DFT results

Calculations on tantalum pentoxide [Pbam, no. 55] with LDA yield a volume of 16.6 Å³/atom. When Ta2O5 (Pmmm) is measured, the volume is 12.73 Å³/atom (diffraction).

Calculations on Au3In [Pmmn] (-1% uniaxial strain along [001]) with r2SCAN yield a lattice constant b of 6.050 Å, a density of 15.95 g/cm³, a mean distance to the nearest neighbour of 2.913 Å, a shortest distance from Au to its first shell of neighbours of 2.911 Å and a mean transverse strain of 0.389 %. In the lab, Au3In (Pmmn) shows a = 4.746, b = 5.864, c = 5.168 Å (diffraction, on the paper's own axes).